First-principles data

* (112̄0) In₂PSb surface in P3m1, 6.6-Å-thick slab: PBE (remark: doubtful: it includes the strain energy of another functional's geometry) surface energy γ 0.33 J m-2
* ZrTiSi₄ in Amm2, neutral V(Ti) defect, supercell size: 30 atoms, reference: pure elements: r2SCAN ΔEf 3.03 eV
* Cd3SSe2 in I-4m2, (100) surface, 4.3 Å film: PBEsol ionization energy 5.78 eV
* (110) Co₂CdSi surface in P4/mmm, 5.9-Å-thick slab: PBEsol D(E) averaged from about 0.2 eV below to about 0.2 eV above EF 1.226 states/eV per atom
* (010) InSn surface in C2/m, 10.1-Å-thick slab: PBEsol work function φ 4.03 eV
* SrPbLa₄O₈ in Amm2: PBEsol (remark: doubtful: it includes the strain energy of another functional's geometry) formation energy from the elements -2.94 eV atom⁻¹
* Sn2SiGeO8 in P1: mBJ me* 0.86 m_0
* H₄AsF in P6₃mc, O(F) defect, 1 out of 6: PBE (remark: doubtful) maximum local spin moment 0.076 μ_B
* Pt₃SSe₅ in P3m1, neutral Oᵢ defect, 36-atom supercell: PBE+D3(BJ) D(E) averaged from about 0.4 eV below to about 0.4 eV above EF 0.214 states/eV per atom
* (001) AuZr₂ surface in I4/mmm, 22.8-Å-thick slab: PBE (remark: doubtful: it includes the strain energy of another functional's geometry) surface energy γ 2.13 J m-2
* Ba₂Sr₂MoRuO₈ in Amm2: LDA average bond length from Mo to its 6 closest atoms 1.947 angstrom
* (001) Pt₂Ni₃ surface in C2/m, 4.2-Å-thick slab: PBE net magnetization 0.68 μB/atom
* (110) Rb₄HCl₃ surface in P4/mmm, 12.9-Å-thick slab: PBEsol E_vac − E_CBM 0.94 eV
* Cd₂SnSe₃ in P3̄m1, neutral V(Cd) defect, supercell size: 24 atoms, reference: pure elements: PBE ΔEf 1.05 eV
* (010) ZrTiS₄ surface in P2₁/m, 3.7-Å-thick slab: HSE06 ionization energy 6.94 eV
* Sn₃PtSe₈ in P3̄m1, neutral V(Se) defect (site 3 of 4), supercell size: 36 atoms, reference: pure elements: LDA (remark: doubtful: it includes the strain energy of another functional's geometry) ΔEf 2.19 eV
* LiBeAs in P4/nmm, Sn(As) defect, 1 out of 8: PBEsol energy of substitution 1.73 eV
* LaScAl₂O₆ in Imm2, Ge(Al) defect, 1 out of 8: r2SCAN lattice parameter a 5.315 angstrom, unit-cell parameter b 7.401 angstrom, c 5.253 angstrom, doped-site bond distance d_avg, averaged over the 6 nearest neighbours 1.895 angstrom, relative change in mean atomic volume 0.638 %
* (101̄0) Li₅Al₄ surface in P3̄m1, 11.5-Å-thick slab: PBEsol work function φ 3.44 eV
* CoFe in R3̄m: EAM (force field) mean atomic volume 11.3 A^3/atom [measured: CoFe (Pm-3m): volume 11.66 Å³/atom (diffraction)]
* TiPtSiGe in Pmn21, (100) surface, 5.4 Å film: PBE average distance from each atom to its closest neighbor 2.521 angstrom, slab thickness between the outermost nuclei 4.220 angstrom, shortest nearest-neighbor distance 2.431 angstrom
* (001) TiN surface, 8.5-Å-thick slab: PW91 calculated bandgap 0.00 eV [measured: bulk TiN (rock-salt (B1), Fm-3m): band gap 0 eV (a metal, no gap)]
* (010) HfPtSi₂ surface in Pmn2₁, 17.1-Å-thick slab: r2SCAN D(E) averaged from about 0.2 eV below to about 0.2 eV above EF 0.311 states/eV per atom
* Sc₄AlInN₆ in Cm: PBE mean atomic volume 11.3 A^3/atom
* LaRu2P2 in I4/mmm: PBEsol mean atomic volume 17.1 A^3/atom
* Zr₆CN₅ in P3̄m1, neutral V(N) defect (site 1 of 3), supercell size: 36 atoms, reference: pure elements: MACE-MPA-0 (machine-learned potential) ΔEf 3.23 eV
* dhcp Pd: PBEsol D(E) averaged from about 0.4 eV below to about 0.4 eV above EF 1.781 states/eV per atom
* LaYAlGaO6 in R3, neutral Ga vacancy, 40-atom cell: PBE net spin magnetisation per cell 2.999 μ_B, maximum local spin moment 0.281 μ_B
* ZrSnSe₄ in P2/m, nanosheet, N = 2 layers: LDA work function φ 6.07 eV
* HfTiZr₂O₈ in I4̄2m: PBE calculated largest energy gap near the Fermi level 3.407 eV, calculated E_LUMO − E_HOMO 3.407 eV
* LiH in R3̄m, Mg(Li) defect, (111)-oriented, in-plane biaxial strain of -2.4%, 1 of 27 sites doped: PBEsol lattice parameter a 2.747 angstrom, doped-site bond distance d_avg, averaged over the 6 nearest neighbours 1.948 angstrom, relative change in mean atomic volume 0.485 %
* BiSbO₄ in Cmmm, neutral V(O) defect (2-fold site), supercell size: 24 atoms, reference: pure elements: AM05 (remark: doubtful: it includes the strain energy of another functional's geometry) ΔEf 2.31 eV